Calculated properties

| crystal | space group | system | method | remark | result | observed |
|---|---|---|---|---|---|---|
| ZnAl2SnN4 | Pm, no. 6 | - | DFT (PBEsol) | - | transverse sound velocity v_t of the polycrystalline aggregate 4.099 km s⁻¹; Debye temperature derived from elastic moduli 595.8 K | - |
| WRu2Co | Pmm2, no. 25 | - | DFT (PBEsol) | without LO-TO splitting | maximum zone-center phonon frequency (no LO-TO splitting) 237 cm-1 | - |
| K3Ag3SbAs | R3m, no. 160 | at a pressure of 3 GPa | DFT (PBEsol) | - | calculated minimum vertical band gap 0.839 eV | - |
| LiInO2 | R-3m, no. 166 | - | optPBE-vdW | without LO-TO splitting | maximum zone-center phonon frequency (no LO-TO splitting) 803 cm-1 | - |
| Mg5HgS4Te2 | P3m1 | - | DFT (PBEsol) | - | hole effective mass (harmonic mean over directions) 0.445 m_0; G_Hill 13.93 GPa; E_Hill 38.13 GPa; elastic stiffness constant C11 70.57 GPa; elastic stiffness constant C12 40.21 GPa | - |
| VSSe | Cm, no. 8 | spin-polarized, FM | r2SCAN+D3(BJ) | - | magnetic moment per atom 0.3 Bohr magnetons per atom | - |
| Nb2W2S7Se | P3m1, no. 156 | - | DFT (LDA) | - | density of electronic states g(E) within roughly 0.4 eV on either side of the Fermi level 0.370 states/eV per atom | - |
| SnO2 | Pbca, no. 61 | - | DFT (LDA) | - | electron effective mass m* 0.17 m_0 | SnO2 (P42/mnm): electron mass = 0.3 m_e (density-of-states) |
| baddeleyite-type TiO2 | P2_1/c, no. 14 | +3% axial strain in the [010] direction | DFT (PBEsol) | - | hole effective mass (harmonic mean over directions) 1.002 m_0; strain-induced change in total energy 7.828 meV per atom; uniaxial normal stress (compression negative) 8.987 GPa | unstrained TiO2 (anatase, I41/amd): hole mass = 0.8 m_e (298 K) |
| wurtz-stannite Cu2ZnGeSe4 | - | biaxial ε_∥ = -1.6%, (100) plane | DFT (r2SCAN) | - | calculated band gap 0.3 eV | unstrained Cu2ZnGeSe4 (phase not stated): band gap = 1.63 eV (direct) |
| NbSnAs | P4/nmm | - | DFT (PBEsol) | - | elastic stiffness constant C33 267.5 GPa; elastic stiffness constant C44 11.87 GPa; ν_VRH 0.359 | - |
| CaZnSSe | R3m, no. 160 | - | DFT (PBEsol) | without LO-TO splitting | maximum zone-center phonon frequency (no LO-TO splitting) 303 cm-1 | - |
| Ag4Cu3 | I4/mmm, no. 139 | - | hybrid DFT (HSE06) | - | calculated band gap 0.0 eV | - |
| PtAuBi2 | P-3m1, no. 164 | - | WC | - | ΔE_f -0.2 eV/atom | - |
| n-butane (C4H10) | - | biaxial ε_∥ = -3.6%, (001) plane | rVV10 | doubtful | hole effective mass (harmonic mean over directions) 2.844 m_0 | - |
| KAu2P | I-42d, no. 122 | biaxial ε_∥ = -1.5%, (001) plane | MGGAC | - | calculated band gap 1.1 eV | - |
| La2Y2O4I3Br | I4mm, no. 107 | in the La2Bi2O4I3Br lattice | DSH | - | calculated minimum vertical band gap 5.528 eV | - |
| Co4IrRhSi2 | P-4m2, no. 115 | - | hybrid DFT (HSE06) | doubtful: it relaxed to a cell whose proportions differ from the given one's by over 8% | density of electronic states g(E) within roughly 0.2 eV on either side of the Fermi level 0.291 states/eV per atom; near-E_F spin polarization -1.05 %; maximum local spin moment 1.972 Bohr magnetons | - |
| CO2 | Cmce, no. 64 | - | rVV10 | - | volume 14 A^3/atom | CO2 (Pa-3): volume = 14.82 Å³/atom (150 K, diffraction) |
| RuCo7 | P-6m2, no. 187 | - | hybrid DFT (HSE06) | doubtful: the run may have ended in a false, metastable or unconverged electronic or spin state | density of electronic states g(E) within roughly 0.2 eV on either side of the Fermi level 0.284 states/eV per atom; near-E_F spin polarization -23.77 %; maximum local spin moment 2.184 Bohr magnetons | - |
| In3Ga2As5 | C2, no. 5 | in the In3Ga2P5 lattice | SCAN | - | calculated band gap 0.8 eV | - |
| NaLiSc2S4 | P3m1, no. 156 | at a pressure of 16 GPa | hybrid DFT (HSE06) | - | calculated minimum vertical band gap 3.226 eV | - |
| Cu2MnAlO4 | P-3m1, no. 164 | - | hybrid DFT (HSE06) | - | maximum local spin moment 3.937 Bohr magnetons | - |
| Hf5Pt4Au | P4/mmm, no. 123 | in the Ti5Pt4Au lattice | DFT (PBEsol) | - | density of electronic states g(E) within roughly 0.2 eV on either side of the Fermi level 0.664 states/eV per atom; G_Hill 117.3 GPa; E_Hill 315.0 GPa; elastic stiffness constant C11 459.1 GPa; elastic stiffness constant C12 216.9 GPa; elastic stiffness constant C13 290.9 GPa | - |
| orthorhombic MnCoSi | Pnma | +3% biaxial strain in the (001) plane | DFT (PBEsol) | - | longest Si bond length in the first coordination shell 2.570 Å; relative change in the (001) interplanar spacing -2.260 % | - |
| In3AsSb2 | P-3m1 | +0.8% uniaxial strain along [0001] | BLYP | - | calculated band gap 0.0 eV | - |
| TiNi3Au2 | Cmmm, no. 65 | in the TiPd3Au2 lattice | r2SCAN+rVV10 | - | density of electronic states g(E) within roughly 0.2 eV on either side of the Fermi level 0.600 states/eV per atom | - |
| TiRuCu | I4mm, no. 107 | - | MACE-MPA-0 (machine-learned potential) | - | K_0 144 GPa | - |
| alpha-WO3 | P4/ncc, no. 130 | - | SevenNet-l3i5 (machine-learned potential) | - | volume 14 A^3/atom | volume = 13.74 Å³/atom (diffraction) |
| K2CaTa2O7 | I4/mmm, no. 139 | - | SevenNet-0 (machine-learned potential) | without LO-TO splitting | maximum zone-center phonon frequency (no LO-TO splitting) 778 cm-1 | - |
| 1T-NbSe2 | P-3m1 | -2.4% uniaxial strain along [1-100] | HSE06+D3(BJ) | - | density of electronic states g(E) within roughly 0.2 eV on either side of the Fermi level 0.473 states/eV per atom; Fermi velocity averaged over the Fermi surface 5.693 10⁵ m/s | - |
| NaHS | Pmc2_1, no. 26 | - | DFT (LDA) | doubtful | hole effective mass (harmonic mean over directions) 1.409 m_0 | - |